First-principles data

With hybrid DFT (HSE06), we obtain for Sc2Cd in No. 63 (on the lattice of Sc2Zn) a theoretical E_g of 0.00 eV. Calculations on lithium tetraiodogallate in No. 82 with HSEsol yield a theoretical E_g of 3.65 eV. Calculations on KHg2AlS4 in No. 23 (at 1.5 GPa) with hybrid DFT (HSE06) yield a theoretical E_g of 2.48 eV. With hybrid DFT (HSE06), we obtain for lithium zinc phosphide in No. 129 a theoretical E_g of 1.70 eV. Measurements on LiZnP (F-43m) find a band gap of 2.04 eV (optical measurement at room temperature). Calculations on RuGa3 in No. 136 with hybrid DFT (HSE06) yield a theoretical E_g of 0.83 eV. Calculations on KAs4O6Cl in No. 191 with hybrid DFT (HSE06) yield a theoretical E_g of 4.69 eV. Calculations on ScCoIr2B2 in No. 66 (+2% biaxial strain in the (010) plane) with HSE03 yield a theoretical E_g of 0.00 eV. Calculations on barium yttrium oxide in No. 227 with LAK yield a theoretical E_g of 3.81 eV. Calculations on Na2BiInS4 in No. 10 with hybrid DFT (HSE06) yield a theoretical E_g of 1.89 eV. With hybrid DFT (HSE06), we obtain for Co2AlSi2 in No. 164 (+1.5% biaxial strain in the (10-10) plane, other dimensions held) a theoretical E_g of 0.00 eV. With PBEsol+DMFT, we obtain for Sc2NbPt6Ni3 in No. 12 a theoretical E_g of 0.00 eV. With M06-2X, we obtain for GaAl5P6 in No. 156 a theoretical E_g of 4.30 eV. With HSE12s, we obtain for tetragonal copper cadmium germanium selenide (-0.8% uniaxial strain along [100]) a theoretical E_g of 1.17 eV. In experiments on unstrained Cu2CdGeSe4 (tetragonal stannite, I-42m), the band gap is 1.2 eV (single crystal, 300 K, optical absorption). Calculations on GeSb2Se2Te2 in No. 166 (-2% biaxial strain in the (10-10) plane) with hybrid DFT (HSE06) yield a theoretical E_g of 0.00 eV. Calculations on lithium metatantalate in No. 2 with DFT (r2SCAN) yield a theoretical E_g of 4.79 eV. As measured, LiTaO3 (R3c) has a band gap of 4.71 eV (UV absorption edge). With DFT (r2SCAN), we obtain for Au3Cu in No. 139 (+1.2% biaxial strain in the (100) plane) a theoretical E_g of 0.00 eV. Experiment gives unstrained Au3Cu (ordered L1_2, Pm-3m) a band gap of 0 eV (metallic, no gap). With DFT (PBEsol), we obtain for B2PAs in No. 115 (+1.5% biaxial strain in the (100) plane) a theoretical E_g of 0.80 eV. With r²SCAN+D3(BJ)-ATM, we obtain for Sc3AlN in No. 65 a theoretical E_g of 0.00 eV. Calculations on PdGeSe4 in P2/m with vdW-DF-cx yield a theoretical E_g of 0.00 eV. With TASK, we obtain for Cs2SrMnI6 in No. 225 a theoretical E_g of 4.06 eV. Calculations on AuCuGa2Te4 in No. 121 with v2-sregTM yield a theoretical E_g of 0.00 eV. Calculations on TeBr3 in Cm (at 0.5 GPa) with LC-ωPBE yield a theoretical E_g of 7.30 eV. Calculations on V10CrMo in No. 12 with hybrid DFT (HSE06) (remark: doubtful: it relaxed to a cell whose proportions differ from the given one's by over 8%) yield a theoretical E_g of 0.00 eV. With r²SCAN-L, we obtain for PI3 in P-1 a theoretical E_g of 1.91 eV. Calculations on ordered Mg0.5Cd0.5O in No. 160 with PBEsol0 yield a theoretical E_g of 2.78 eV. With hybrid DFT (HSE06), we obtain for YScZn4 in No. 12 a theoretical E_g of 0.00 eV. Calculations on Hf2N2Se in No. 71 with DFT (r2SCAN) yield a theoretical E_g of 2.40 eV. With hybrid DFT (HSE06), we obtain for CAS2 in No. 147 a theoretical E_g of 6.83 eV. Calculations on In2Ga2PAs3 in No. 156 (at 2 GPa) with hybrid DFT (HSE06) yield a theoretical E_g of 0.62 eV. With DFT-LDA, we obtain for Na2TlInBr4 in No. 10 a theoretical E_g of 2.09 eV. Calculations on Ti3Ir in No. 71 with hybrid DFT (HSE06) yield a theoretical E_g of 0.00 eV. When Ti3Ir (A15, Pm-3n) is measured, the band gap is 0 eV (a metal, no gap). With r²SCAN+rVV10, we obtain for SnInBiSe in No. 156 a theoretical E_g of 0.17 eV.